Calculated properties

We ran MACE-MPA-0+D3(BJ) (machine-learned potential) on Hg₂K₂AsSb (No. 187) and found that its bulk modulus is 27 GPa.

When In2S2Te (I4/mmm) is calculated with PBE+D3(BJ), the heat of formation is -0.19 eV per atom.

We ran PET-MAD-S 1.6 (machine-learned potential) on VNb₅N₃ (No. 8) (+1.5% biaxial strain in the (001) plane) and found that its volume per atom is 13.2 Å³ per atom.

We ran GGA-PBE on rammelsbergite (NiAs2) (Pnnm) (+3.6% uniaxial strain along [010]) and found that its theoretical band-gap energy is 0.00 eV. In experiments on unstrained NiAs2 (β, rammelsbergite, marcasite type, Pnnm), the band gap is 0.05 eV (ceramic, thermal gap, approximate, from data at 400-500 K, resistivity vs temperature).

We ran vdW-DF-C09 on α-tungstic oxide (No. 130) (at 4 GPa) (remark: without LO-TO splitting) and found that its maximum zone-center phonon frequency (no LO-TO splitting) is 1072 cm^-1.

When AuGaSeTe (P4/mmm) is calculated with GGA-PBE, the volume per atom is 23.0 Å³ per atom.

We ran GGA-PBE on Cu₂BaSe₂ (No. 139) and found that its unit-cell edge length a is 4.072 Å, its unit cell dimension c is 13.20 Å, its density is 6.411 g/cm^3 and its average nearest-neighbor distance is 2.701 Å. As measured, it has a = 4.04 Å.

When perovskite cesium cadmium fluoride (-1% uniaxial strain along [110]) is calculated with GGA-PBE, the total energy per atom referenced to zero strain is 0.351 meV per atom and the uniaxial stress (tension positive) is -0.602 GPa.

We ran GGA-PBE on Ni₄Ta₃B₇ (No. 63) and found that its heat of formation is -0.56 eV per atom.

We ran HSE06@PBE on HfNF (No. 2) (+2% biaxial strain in the (001) plane) and found that its theoretical smallest direct gap is 4.208 eV.

When ZrHfN₂ (No. 156) (at 6 GPa) is calculated with GGA-PBEsol, the volume per atom is 11.3 Å³ per atom.

When NaLaTi₂O₆ (sodium lanthanum titanate) (No. 38) is calculated with GGA-PBE, the electron effective mass m* is 0.59 mₑ.

When Sn₃SiO₈ (No. 148) (+0.8% biaxial strain in the (0001) plane) is calculated with GGA-PBEsol, the theoretical smallest direct gap is 1.249 eV.

When ZrWC2 (R-3m) is calculated with r²SCAN, the density of states within about 0.2 eV of the Fermi energy is 0.273 states/eV per atom and the mean carrier speed at the Fermi energy is 6.078 10⁵ m/s.

When marcasite FeS2 (Pnnm) (+1.5% biaxial strain in the (001) plane) is calculated with LDA, the volume per atom is 13.0 Å³ per atom. Experiment gives unstrained FeS2 (Pnnm) a volume of 13.61 Å³/atom (diffraction).

We ran LAK on MoNb (No. 65) and found that its density of states within about 0.2 eV of the Fermi energy is 0.706 states/eV per atom, its mean carrier speed at the Fermi energy is 6.779 10⁵ m/s and its relative total energy (Cmm2 phase taken as zero) is -15.04 meV per atom.

When Sn₂NiCu₅ (No. 6) (+1.6% uniaxial strain along [001]) is calculated with GGA-PBEsol, the density of states within about 0.2 eV of the Fermi energy is 0.353 states/eV per atom, the total energy per atom referenced to zero strain is 1.301 meV per atom and the uniaxial stress (tension positive) is 1.818 GPa.

We ran GGA-PBE on YAlO₃ (yttrium orthoaluminate) (No. 167) (remark: doubtful: it includes the strain energy of another functional's geometry) and found that its relative total energy (Pm-3m phase taken as zero) is -115.6 meV per atom.

When Ta2NbMoP4 (P3m1) (+1.5% biaxial strain in the (0001) plane) is calculated with r²SCAN, the volume per atom is 15.8 Å³ per atom.

We ran r²SCAN on fcc iron (No. 225) (remark: not the ground state; doubtful) and found that its volume per atom is 12.1 Å³ per atom. Measurements on it find a volume of 11.58 Å³/atom (diffraction).

We ran GGA-PBEsol on La2CuVS6 (Fm-3m) and found that its heat of formation is -1.20 eV per atom.

When SnZrBa₂O₆ (No. 123) (at 8 GPa, started as P4/mmm) is calculated with r²SCAN, the theoretical band-gap energy is 4.54 eV. In experiments on BaZr0.5Sn0.5O3 (alloy, Pm-3m) at ambient pressure, the band gap is 4.2 eV (UV-vis diffuse reflectance at room temperature).

We ran PBE+U on SnCr₂O₅ (No. 36) and found that its heat of formation is -2.01 eV per atom.

We ran GGA-PBE on hexagonal zinc(II) sulfide and found that its volume per atom is 20.1 Å³ per atom. In the lab, it shows a volume of 19.81 Å³/atom (diffraction).

We ran PET-MAD-S 1.6 (machine-learned potential) on B1 gallium(III) arsenide and found that its bulk modulus is 82 GPa. Measurements on GaAs (cubic, F-43m) find a bulk modulus of 75 GPa.

We ran GGA-PBEsol on Ga₃InP₄ (No. 160) (+0.8% biaxial strain in the (11-20) plane) and found that its volume per atom is 21.6 Å³ per atom.

We ran LDA on AuCuSn2 (P-3m1) (-1.5% uniaxial strain along [0001]) and found that its density of states within about 0.2 eV of the Fermi energy is 0.307 states/eV per atom, its mean carrier speed at the Fermi energy is 11.61 10⁵ m/s and its uniaxial stress (tension positive) is -2.591 GPa.

When In2S3 (I41/amd) (-0.5% biaxial strain in the (001) plane) is calculated with MACE-MPA-0+D3(BJ) (machine-learned potential), the total energy per atom referenced to zero strain is 0.190 meV per atom and the mean biaxial stress (tension positive) is -0.261 GPa.

We ran rigid-ion Morse (force field) on MgZnO2 (P-6m2) (-0.5% biaxial strain in the (10-10) plane) and found that its volume per atom is 11.0 Å³ per atom.

We ran LDA on SnBaS₂ (No. 14) (+2% biaxial strain in the (010) plane) and found that its electron effective mass m* is 0.37 mₑ.

When Ni2InVO6 (R3) is calculated with PBE+U, the heat of formation is -1.77 eV per atom.

When NaH (sodium hydride) (No. 225) is calculated with GGA-PBEsol, the density is 1.451 g/cm^3, the average nearest-neighbor distance is 2.395 Å, the unit-cell edge length a is 4.789 Å and the average H-site bond length (6 nearest neighbors) is 2.395 Å. Experiment gives it a density of 1.38 g/cm³ (rock salt, direct determination) and a = 4.88 Å (rock salt, X-ray diffraction).